{"compound": "Cd6SSe2Te3", "space_group": "#156", "method": "PET-OMat-S (machine-learned potential)", "volume [Å³ per atom]": 32.4}
{"compound": "ordered Mg0.5Cd0.5Ag", "space_group": "#225", "method": "PET-OMAD-S (machine-learned potential)", "volume [Å³ per atom]": 17.8, "observed": "volume 18.29 Å³/atom (diffraction)"}
{"compound": "CoZnOS", "space_group": "#156", "system": "+2.4% biaxial strain in the (0001) plane", "method": "MACE-MPA-0 (machine-learned potential)", "volume [Å³ per atom]": 16.0}
{"compound": "ordered W0.5Mo0.5N", "space_group": "#156", "method": "PET-MAD-S 1.6 (machine-learned potential)", "volume [Å³ per atom]": 11.8}
{"compound": "BaRh2B2", "space_group": "#139", "method": "PBE", "volume [Å³ per atom]": 17.6, "observed": "volume 17.24 Å³/atom (diffraction)"}
{"compound": "Hf3SiNb2N6", "space_group": "#164", "method": "TPSS", "volume [Å³ per atom]": 10.9}
{"compound": "ZrSi3C2Ge2", "space_group": "R3m", "method": "LDA", "volume [Å³ per atom]": 14.8}
{"compound": "In4TeSe2S", "space_group": "P3m1", "system": "-1.2% uniaxial strain along [1-100]", "method": "SevenNet-l3i5+D3(BJ) (machine-learned potential)", "volume [Å³ per atom]": 30.3}
{"compound": "InGaPAs", "space_group": "I212121", "system": "-0.5% uniaxial strain along [010]", "method": "PBEsol", "volume [Å³ per atom]": 23.9}
{"compound": "NbTi3Si8", "space_group": "#25", "system": "+1% uniaxial strain along [100]", "method": "PET-OMat-S (machine-learned potential)", "volume [Å³ per atom]": 14.6}
{"compound": "ordered Hf0.5Zr0.5Se2", "space_group": "#11", "method": "PBEsol", "volume [Å³ per atom]": 26.6}
{"compound": "AuAg2In3", "space_group": "#38", "system": "+2% uniaxial strain along [100]", "method": "SevenNet-0 (machine-learned potential)", "volume [Å³ per atom]": 21.5}